1. monoclinic TaNbN2 (space group C2), -1.2% uniaxial strain parallel to [100]: PBE atomic volume 10.8 Å³ per atom
2. hexagonal PtGe (space group P63mc): PBE atomic volume 17.9 Å³ per atom; vs experiment: PtGe (Pnma): volume 16.08 Å³/atom (diffraction)
3. D03 Fe3Ga (space group Fm-3m): r2SCAN atomic volume 12.1 Å³ per atom; vs experiment: Fe3Ga (Pm-3m): volume 12.45 Å³/atom (diffraction)
4. hexagonal LiZnSb (space group P63mc), -1.2% uniaxial strain parallel to [010]: PET-OMat-S (machine-learned potential) atomic volume 20.6 Å³ per atom
5. MgHg3Zn2S6 (space group P3m1): PBEsol atomic volume 22.8 Å³ per atom
6. Sn2GeSeTe2 (space group P-3m1): PBE atomic volume 29.2 Å³ per atom
7. tetragonal Ti2W2Co5Ni (space group P4/mmm): PBE atomic volume 12.9 Å³ per atom
8. TiReS4 (space group P-6m2), at 4 GPa: rev-vdW-DF2 atomic volume 16.5 Å³ per atom
9. zeta′-Ag2Ga, (0001) plane strained biaxially by +0.5%: PBE atomic volume 17.4 Å³ per atom
10. orthorhombic TaNbRu2Co2 (space group Imm2), -0.5% uniaxial strain parallel to [010]: PBEsol atomic volume 13.7 Å³ per atom
11. BaPbZr2O6 (space group Pmm2): MACE-MPA-0 (machine-learned potential) atomic volume 15.3 Å³ per atom
12. MgSnSeTe (space group R3m): WC atomic volume 26.8 Å³ per atom
13. WC-type TaN, +3.6% uniaxial strain parallel to [0001]: PBEsol atomic volume 10.9 Å³ per atom; vs experiment: unstrained TaN (P-6m2): volume 10.78 Å³/atom (diffraction)
14. rhombohedral Zn2HfPbO6 (space group R3): SevenNet-l3i5+D3(BJ) (machine-learned potential) atomic volume 12.1 Å³ per atom
15. rhombohedral Ni3PSn2Cl (space group R3m), -1% uniaxial strain parallel to [11-20]: PET-OMat-S (machine-learned potential) atomic volume 16.8 Å³ per atom
16. PbO (space group P63/mmc): MACE-MPA-0 (machine-learned potential) atomic volume 18.1 Å³ per atom; vs experiment: PbO (P4/nmm): volume 19.63 Å³/atom (78 K, diffraction)